At the OFR2 level, wurtzite InP in P63mc shows an electron band mass of 0.07 m₀. In experiments on InP (P63mc), the electron mass is 0.078 m_e (nanostructure, along c, magneto-photoluminescence up to 29 T).
According to rev-vdW-DF2, CdAs2S4 in R-3m has an electron band mass of 0.21 m₀.